Calculations on Li3LaBi2 [No. 164] with r²SCAN yield a density of 6.50 g/cm³, an energy above competing phases of -28 meV/atom and a cohesive energy of 3.09 eV/atom.

With r²SCAN, we obtain for double perovskite strontium aluminum niobate a magnetic moment of 0.00 μB per atom.

With Boltzmann equation in r2SCAN, we obtain for LiAlSi [No. 216] a mean lattice thermal conductivity in r2SCAN at 300 K of 20.18 W/(m K).

With strained cells' levels (r2SCAN, without spin-orbit coupling), we obtain for Mg3CdS4 [No. 215] a holes' deformation potential of 1.5 eV.

Calculations on Sr2BiCl [No. 166] with HSE yield a computed least direct gap of 1.15 eV.

Experimentally, ZnSnF6 (R-3) has a volume of 13.55 Å³/atom (diffraction). With GGA-PBEsol, we obtain for ZnSnF6 (zinc hexafluorostannate) [No. 225] a volume of 15.8 Å³ per atom.

With r²SCAN, we obtain for MoPt2Si3 [No. 26] a root-mean-square Fermi velocity of 6.47 10⁵ m/s.

With r2SCAN+D4, we obtain for ScOI (scandium oxyiodide) [No. 129] a magnetic moment of 0.00 μB per atom.

With r²SCAN, we obtain for trirutile lithium hexafluorogermanate an electronic permittivity of 2.07.

Calculations on the (100) surface of YPdSb [F-43m] (another cut) with r2SCAN+rVV10 (remark: may be polar) yield a surface energy of 1.35 J/m².

Calculations on Ca2SbCl [No. 166] with r²SCAN yield an electronic permittivity of 5.97.

Calculations on Ba2BiBr [No. 166] with r2SCAN+rVV10 yield a frequency of ²⁰⁹Bi's highest NQR line of 24.2 MHz.

Calculations on trirutile-type lithium hexafluorotitanate with r2SCAN+rVV10 yield a bulk modulus of 61 GPa.

Calculations on LiMgP [No. 216] (temperature: 300) with Boltzmann equation in PET-MAD (on a structure that the potential relaxed and DFT didn't) yield a free path beyond which half of the heat is carried at 300 K by the Boltzmann equation in a learned potential of 35.8 nm.

Calculations on KNaO [No. 129] with r²SCAN yield a density of 2.67 g/cm³, an energy above competing phases of 2 meV/atom and a cohesive energy of 2.85 eV/atom.

With r2SCAN+rVV10, averaged at 300 K, we obtain for NaSbSe2 [No. 166] a mean hole mass of 0.83 mₑ.